Simulation summary

With SevenNet-0 (machine-learned potential), we obtain for InGaAlSb3 (Cm) an average volume per atom of 32.2 A^3/atom.
As measured, CH4N2S (Pnma) has a = 7.657, b = 8.588, c = 5.485 Å (diffraction, on the paper's own axes). With r2SCAN+D3(BJ), we obtain for thiourea phase V (CH4N2S) (remark: doubtful) a unit-cell parameter a of 7.383 Å.